formula & space group & system & method & calculated bandgap energy [eV] & expt. \\
\hline
TiTaMoIr & - & (110) film, about 9 Å thick & HISS+SOC & 0.00 & - \\
ScAgTe$_{2}$ (10$\bar{1}$0) & P$\bar{3}$m1 & 10.8 Å film & HSE06 & 1.20 & - \\
AsP & R-3m & sheet, 3 layers & r²SCAN+D3(BJ) & 0.00 & bulk AsP (alloy, Cmce): band gap 0.23 eV (FTIR absorption) \\
CuPtF6 & R-3 & (10-10) surface, 7.2 Å film & HSE12s & 1.32 & - \\